| compound | symmetry | case | functional | remark | result | experiment |
|---|---|---|---|---|---|---|
| Ag(311) slab | No. 225 | 15.9 Å thick layer | DFT-r2SCAN | - | nearest-neighbor distance averaged over all atoms 2.861 Å; geometric slab thickness excluding atomic radii 14.65 Å; separation of the closest pair of atoms 2.827 Å | - |
| Ga5Al3N4P4 | R3m | - | DFT-HSE06 | - | calculated HOMO-LUMO gap 0.000 eV | - |
| Ga2GeTe(110) slab | No. 122 | 8.4 Å thick layer | DFT-PBEsol | - | electron affinity 4.06 eV | - |
| WRh4Pt4(001) slab | No. 139 | 7.8 Å thick layer | optPBE-vdW | doubtful: it includes the strain energy of another functional's geometry | surface energy 2.47 J m⁻² | - |
| Mg3Zr4 | No. 139 | - | DFT-PBEsol | - | density of states N(E) averaged over approximately EF ± 0.4 eV 0.796 states/eV per atom | - |
| CaPdZn11 | No. 2 | - | r²SCAN-L | - | density of states N(E) averaged over approximately EF ± 0.4 eV 0.327 states/eV per atom | - |
| Sc3SiSe | - | (100)-cut slab, ≈15-Å-thick layer with the outermost Sc substituted by Ga, indices in the ordered crystal's lattice basis | HISS | doubtful: this k-mesh is coarse for a metal | work function Φ 4.71 eV | - |
| Bi3S4 | No. 166 | two-dimensional structure, 1 ML | DFT (LDA) | doubtful | work function Φ 5.09 eV | - |
| Ta2W4Mo | No. 166 | - | DFT-HSE06 | - | density of states N(E) averaged over approximately EF ± 0.4 eV 0.325 states/eV per atom | - |
| HfZr3Zn8 | No. 156 | neutral Zn vacancy defect (site 2 of 4), periodic cell with 36 atoms | DFT-PBEsol | - | density of states N(E) averaged over approximately EF ± 0.4 eV 0.962 states/eV per atom | - |
| TaW3N4(11-20) slab | No. 187 | 7.2 Å thick layer | DFT-r2SCAN | - | nearest-neighbor distance averaged over all atoms 2.118 Å; geometric slab thickness excluding atomic radii 5.698 Å; separation of the closest pair of atoms 2.037 Å | - |
| Ca2AgO6I | No. 146 | neutral Li interstitial, 30-atom host supercell, chemical potentials taken from the elemental phases | vdW-DF-cx | doubtful: it includes the strain energy of another functional's geometry | formation energy E_f -2.62 eV | - |
| Sn2Ge2SeTe3 | R3m | Au substituting for Ge (next to 3 Se and 3 Te), 1 in 8 | mBEEF | doubtful: it includes the strain energy of another functional's geometry | energy of substitution 0.34 eV | - |
| Sc2V2Ge2N | No. 139 | neutral Sc vacancy defect, periodic cell with 35 atoms | PBEsol+DMFT | - | largest persistent d-electron local moment in the paramagnet 0.438 μ_B; highest instantaneous on-site magnetic moment of the d electrons 1.896 μ_B | - |
| eta2-AlCu | - | Ge-on-Cu substitution (site 3 of 3), 1/15 substitution | BEEF-vdW | - | density of states N(E) averaged over approximately EF ± 0.4 eV 0.254 states/eV per atom | - |
| Hf6InN | R-3 | neutral He interstitial, 32-atom cell, from the pure elements | DFT-PBEsol | - | formation energy E_f 2.79 eV | - |
| Mg5Cu | - | (10-10)-cut slab, ~9 Å thick ({11-20} of the parent hexagonal lattice), outermost Mg replaced by Zn | optB88-vdW | doubtful | density of states N(E) averaged over approximately EF ± 0.2 eV 0.414 states/eV per atom | - |
| ZrSe2 | No. 186 | S-on-Se substitution (site 2 of 2), 1/16 substitution | CAM-B3LYP | - | calculated largest gap near EF 3.738 eV; calculated HOMO-LUMO gap 3.738 eV | undoped ZrSe2 (P-3m1): band gap 1.18 eV |
| In2AlAs3 | No. 186 | - | DD-RSH-CAM | - | calculated largest gap near EF 1.039 eV; calculated HOMO-LUMO gap 1.039 eV | - |
| Zr2TiSnTe8 | P2/m | I substituting for Te (next to 1 Sn, 1 Ti and 1 Zr), 1 in 16 | rVV10 | - | energy of substitution -1.02 eV | - |
| chalcopyrite CdGeAs2 | - | neutral Ge-on-Cd antisite, periodic cell with 32 atoms | DFT-r2SCAN | - | mean radial shift ⟨Δr⟩ of the defect's first neighbours (negative if inward) -0.106 Å; max. displacement of host atoms 0.110 Å | - |
| SrMg2F6 | No. 162 | - | DFT-PBEsol | - | calculated band gap Eg 7.03 eV | - |
| SrCaRu4Ga10 | No. 12 | - | rVV10 | - | calculated band gap Eg 0.00 eV | - |
| MoSi2-type Au2Al | - | Ge-on-Al substitution, 1/16 substitution | r²SCAN+SOC | - | energy of substitution 1.67 eV | - |